Calculated properties

BeSiN$_2$ (beryllium silicon nitride) (space group Cm, monoclinic) by HSE → formation energy from the elements -1.27 eV atom⁻¹
CsK2Na2Lu5O10 (space group R-3m) by r2SCANh → formation energy from the elements -3.00 eV atom⁻¹
Yb4Sn2O (space group I4/mmm) by r²SCAN → formation energy from the elements -1.47 eV atom⁻¹
Ti$_4$Nb$_3$Ga (space group Im$\bar{3}$m, cubic) by GGA-PBE → formation energy from the elements -0.07 eV atom⁻¹
I$_2$O$_5$ (iodine(V) oxide) (space group P2$_1$/c, monoclinic) by r2SCAN+rVV10 → formation energy from the elements -0.29 eV atom⁻¹ [expt.: formation enthalpy = -158.1 kJ/mol]
NaAlSe$_2$ (space group I4/mcm, tetragonal) by r2SCAN+rVV10 → formation energy from the elements -1.20 eV atom⁻¹
SrY$_2$Se$_4$ (space group P2/m, monoclinic) by HSEsol → formation energy from the elements -2.20 eV atom⁻¹
KCaP (space group P4/nmm) by HSEsol → formation energy from the elements -0.87 eV atom⁻¹
CsCrS$_2$ (space group R$\bar{3}$m, rhombohedral) by r²SCAN → formation energy from the elements -1.17 eV atom⁻¹
ZrS$_2$ (zirconium disulphide) (space group P6$_3$mc, hexagonal) by GGA-PBE → formation energy from the elements -1.57 eV atom⁻¹ [expt.: ZrS2 (P-3m1): formation enthalpy = -576.9 kJ/mol (at 298 K)]
RbBiIn$_2$O$_6$ (space group R$\bar{3}$, rhombohedral) by r²SCAN → formation energy from the elements -1.52 eV atom⁻¹
Sr$_2$CmTaO$_6$ (space group R3, rhombohedral) by r²SCAN → formation energy from the elements -3.33 eV atom⁻¹